Simulation summary

We ran a fit to the RPA's screening (on r2SCAN's bands) on B1 Cl2 N1 Sr1 (space group P3m1, no. 156) and found that its inverse range of the screening is 1.29 Å⁻¹.
When Lu1 Pd1 Te1 (space group F-43m, no. 216) is calculated with r2SCAN+rVV10, the energy of formation is -0.9 eV/atom.
We ran r2SCAN on the (112) surface of LaCo2B2C (space group I4/mmm) (no spin) and found that its work function is 3.6 eV.
We ran VASP (PBEsol with hybrid band edges) on a 4H-SiC sample with 10^18.4 aluminum impurity atoms per cubic centimeter, grown at an anion share of 1 and a temperature of 1700 °C and found that its log10 of the holes per cm³ is 16.17, its acceptor level is 0.354 eV, its log10 of the compensating charge per cm³ is 14.01 and its supersaturation is -0.869 eV.
We ran r2SCAN on β′-MgAg and found that its energy of formation is -0.2 eV/atom. Experiment gives it a formation enthalpy of -0.199 eV/atom (298 K).
We ran a learned potential, on a structure that the potential relaxed and DFT didn't on Al4 Ga1 Mo1 (space group P6322, no. 182) and found that its volume by a learned potential, on a structure that it relaxed and DFT didn't is 15.28 Å³ per atom, its formation energy by a learned potential, on a structure that it relaxed and DFT didn't is -0.195 eV per atom and its energy above rivals by a learned potential, on a structure that it relaxed and DFT didn't is 40 meV per atom.
We ran HSE06 on F1 N1 Zr1 (space group P4/nmm, no. 129) and found that its calculated least direct gap is 3.89 eV.
We ran r2SCAN+rVV10 on Be1 F6 Ni1 (space group P-1, no. 2) and found that its density is 3.64 g/cm³, its energy above competing phases is 21 meV/atom and its cohesive energy is 4.07 eV/atom.
When Pt5In12 (space group Cmmm) is calculated with PBE, the volume is 23 Å³/atom.
When Al1 O3 Sc1 (space group R-3, no. 148) is calculated with r2SCAN, the volume is 10 Å³/atom. Measurements on Al1 O3 Sc1 (Pnma) find a volume of 9.30 Å³/atom (283 K, diffraction).
When SnS, doped with 10^18.6 cm⁻³ Na, grown at 290 °C with anion share 1 is calculated with VASP (PBEsol with hybrid band edges) (remark: an upper limit), the log10 of the compensating charge per cm³ is 12.
We ran r2SCAN+rVV10 with independent particles and HSE06's gap on CaZn2As2 (space group P-3m1) (gap: HSE06, wavelength: 589, thickness: 500) and found that its spread of the onset of absorption between polarisations is 0.18 eV, its absorption coefficient at 589 nm is 1.76 per μm, its limiting solar efficiency of a film 500 nm thick is 17.2 % and its electronic permittivity by independent particles is 10.21.
We ran r2SCAN on As2 Cu3 Zr1 (space group P-3m1, no. 164) and found that its volume is 15 Å³/atom.
We ran r2SCAN+rVV10 on the (0001) surface of Li4Lu5Po6Te4 (space group P-3m1) and found that its work function is 6.2 eV.
When the TiC/2.1 nm HfO2/0.5 nm SiO2 gate stack (cap plane: 2 Ta, O plane: 3 C) is calculated with our DFT code (LDA), the threshold voltage is 0.105 V, the log10 of the gate leakage is -3.18 A/cm², the channel charge is 10.6 10¹²/cm², the effective work function is 4.30 eV and the work of separation is 7.98 J/m².
We ran HSE06 on H1 Rb1 S1 (space group Pnma, no. 62) and found that its calculated least direct gap is 4.25 eV.
We ran r2SCAN on Si: the Si(001) surface with 1 Sb, 1 Si and 3 H added, structure 2c6929 and found that its energy from the start is -2.27 eV.
We ran HSE06 on Cd3 Mg1 Te4 (space group P-43m, no. 215) and found that its calculated least direct gap is 2.01 eV.
We ran our DFT code (PBEsol) on MoS2: monolayer MoS2 with 3 O and 1 Si added, structure a3b150 and found that its energy from the start is 0.51 eV.
When HfO2: polar orthorhombic HfO2 with 1 Si added, and 1 Hf and 2 O removed, in charge state +2, structure 56247e is calculated with our DFT code (PBEsol), the energy from the start is -0.34 eV.
We ran r2SCAN on rutile-type TaO2 and found that its density is 10.07 g/cm³, its energy above competing phases is 84 meV/atom, its cohesive energy is 7.35 eV/atom and its states at Fermi level is 0.37 per eV per atom. In the lab, it shows a density of 10 g/cm³ (tetragonal, 298 K).
We ran optB86b-vdW on Hf1 Se4 Ti1 (space group P2/m, no. 10) and found that its volume is 23 Å³/atom.
When the H–Si(NH)(O)–O–Si–Br dimer under a strain of +2% is calculated with Quantum ESPRESSO (PBE, equivalent core), the N 1s shift is -0.49 eV and the Si 2p shift of the right atom is 1.58 eV.
When 700 °C-grown CdTe + 50% ZnTe alloy (anion share 0.1, As dopant at 10^18.2 atoms/cm³) is calculated with HSE (33% exact exchange) with PBEsol spin-orbit shift, the acceptor level is 0.0651 eV.
We ran PBEsol on Au4 Ge4 La3 (space group Immm, no. 71) and found that its energy of formation is -0.8 eV/atom.
We ran r2SCAN on Bi2ZnO6 (space group P-31m) and found that its density is 8.35 g/cm³, its energy above competing phases is 163 meV/atom and its cohesive energy is 3.47 eV/atom.
We ran PBE on Ac2 In3 La7 N3 (space group Cmmm, no. 65) and found that its energy of formation is -0.8 eV/atom.
We ran HSE06 on La1 Te2 Tl1 (space group R-3m, no. 166) and found that its calculated band gap is 1.4 eV.
We ran r2SCAN+rVV10 on Br3 Cu1 O2 Y2 (space group Pm, no. 6) and found that its density is 5.04 g/cm³, its energy above competing phases is 65 meV/atom and its cohesive energy is 5.34 eV/atom.
We ran r2SCAN on F6 Mg1 Ti1 (space group R-3, no. 148) and found that its density is 2.92 g/cm³, its energy above competing phases is -63 meV/atom and its cohesive energy is 5.22 eV/atom.
When S3 Sn1 Th1 (space group Pnma, no. 62) is calculated with r2SCAN+rVV10, the density is 5.92 g/cm³, the energy above competing phases is 60 meV/atom and the cohesive energy is 5.36 eV/atom.
We ran r2SCAN+rVV10 on TlGaF4 (space group Cmcm) and found that its net moment is 0.0 μB/atom.